Calculated properties

| crystal | space group | system | functional | calculated largest gap near EF [eV] | calculated HOMO-LUMO gap [eV] | observed |
|---|---|---|---|---|---|---|
| O6Pb2TiZr | Pm | - | B3LYP | 3.942 | 3.942 | - |
| AsGa2P | P3m1 | Ge-for-Ga substitution (GeGa) (site 1 of 6), 1 out of 18 | PBEsol | 0.554 | 0.000 | undoped AsGa2P (alloy, F-43m): band gap = 2.0 eV (300 K) |